Calculated properties

We ran DFT (LDA) on CaTiN₂ (space group P6̄m2) (fixed SrTiN₂ cell) (remark: doubtful) and found that its N(E) within ~0.2 eV of EF is 0.071 states/eV per atom. When HfRuTiN3 (space group Imm2) is calculated with DFT-r2SCAN, the N(E) within ~0.2 eV of EF is 0.351 states/eV per atom. We ran DFT-PBE on cubic perovskite KZnF3 (space group Pm-3m) (-0.8% uniaxial strain along [001]) and found that its energy relative to the unstrained structure is 0.239 meV per atom and its axial stress under uniaxial loading (tensile positive) is -0.732 GPa. We ran DFT-PBE on calcite-type indium(III) borate and found that its ΔEf is -2.04 eV/atom. We ran DFT-PBE on Sr2TiNbO6 (space group I4/m) (+3% biaxial strain in the (001) plane) and found that its unit-cell edge length a is 5.816 Å, its unit cell dimension c is 7.892 Å, its theoretical density is 5.126 g/cc, its mean NN distance is 2.176 Å, its d_min(Nb–first shell) is 1.988 Å and its distance from Nb to its farthest first-shell neighbor is 2.055 Å. When ScBN₂ (space group P6̄m2) is calculated with DFT (LDA), the ΔEf is 0.07 eV/atom. We ran DFT (LDA) on SnSi₇ (space group P4̄3m) and found that its compression modulus is 88 GPa. We ran PET-MAD-S 1.6+D3(BJ) (machine-learned potential) on AlB₃N₄ (space group Imm2) (remark: without LO-TO splitting) and found that its highest Γ-point phonon frequency is 1542 cm^-1. Measurements on Pb (Fm-3m) find a C44 of 15 GPa (single crystal, 298 K). When elemental lead (space group Fm3̄m) is calculated with PBEsol+SOC, the C44 is 18.16 GPa. Measurements on unstrained Cu3TeS3Cl (R3m) find a = 7.361, c = 10.401 Å (293 K, diffraction). We ran DFT-PBE on Cu3TeS3Cl (space group R3m) (+1.6% biaxial strain in the (0001) plane) and found that its unit-cell edge length a is 7.557 Å, its unit cell dimension c is 10.22 Å, its theoretical density is 4.434 g/cc, its mean NN distance is 2.343 Å, its d_min(S–first shell) is 2.298 Å and its distance from S to its farthest first-shell neighbor is 2.466 Å. When Cd₆MgSeTe₆ (space group Cm) is calculated with MS2, the harmonic mean of the directional hole effective masses is 0.233 m₀. When SiIn (space group I-4m2) (at 1.5 GPa) is calculated with PW91, the volume is 21.6 Å³ per atom. Measurements on LaNbO4 (C2/c) find a volume of 13.95 Å³/atom (diffraction). We ran SevenNet-l3i5 (machine-learned potential) on lanthanum orthoniobate (space group P4̄m2) and found that its volume is 12.9 Å³ per atom. We ran vdW-DF2 on Lu₂GaScO₆ (space group P6̄m2) and found that its me* is 0.85 m₀. When G-phase Mg₆Ni₁₆Ge₇ is calculated with DFT-PBE, the volume is 13.2 Å³ per atom. We ran DFT-PBEsol on ScPb2BiO6 (space group Amm2) (remark: doubtful: it includes the strain energy of another functional's geometry) and found that its ΔEf is -1.62 eV/atom. When Ga₃NO₃ (space group R3̄m) (+2% [112̄0] uniaxial strain) is calculated with DFT-PBE, the unit-cell edge length a is 5.926 Å, the unit cell dimension c is 14.72 Å, the theoretical density is 5.956 g/cc, the mean NN distance is 1.949 Å, the d_min(O–first shell) is 1.935 Å and the distance from O to its farthest first-shell neighbor is 2.125 Å. We ran PW91 on Mn₂CoNiSb₂ (space group R3m) and found that its N(E) within ~0.2 eV of EF is 0.373 states/eV per atom, its DOS spin polarization near EF is 90.56 % and its largest on-site spin moment is 3.446 μ_B. When unstrained GaSb (zinc blende, F-43m) is measured, the highest zone-centre phonon is 225.6 cm⁻¹ (Raman scattering). We ran DFT-PBE on gallium(III) antimonide (space group P6₃mc) (fixed InSb cell) (remark: without LO-TO splitting) and found that its highest Γ-point phonon frequency is 166 cm^-1. We ran DFT-PBEsol on Co₂SnSi (space group Imm2) and found that its N(E) within ~0.4 eV of EF is 0.671 states/eV per atom. We ran DFT-PBE on Sr2TiTaSe6 (space group P4/mmm) and found that its theoretical density is 5.585 g/cc, its mean NN distance is 2.709 Å, its unit-cell edge length a is 5.078 Å, its unit cell dimension c is 10.12 Å and its mean distance d_avg of the 6 nearest atoms from the Ta site is 2.541 Å. We ran vdW-DF-cx on MgHgSe₂ (space group P3m1) (uniaxial strain ∥ [11̄00]: -2.25%, transverse dimensions constant) (remark: without LO-TO splitting) and found that its highest Γ-point phonon frequency is 286 cm^-1. We ran DFT-PBEsol on BaPbAsI (space group Pmm2) and found that its wavenumber of the lowest-lying optical phonon at the Brillouin zone centre (negative if imaginary) is -30.98 cm^-1. When Zn₃SiTe (space group Pmmm) is calculated with PET-MAD-S 1.6 (machine-learned potential) (remark: doubtful: it relaxed to a cell whose proportions differ from the given one's by over 8%), the wavenumber of the lowest-lying optical phonon at the Brillouin zone centre (negative if imaginary) is -119.7 cm^-1.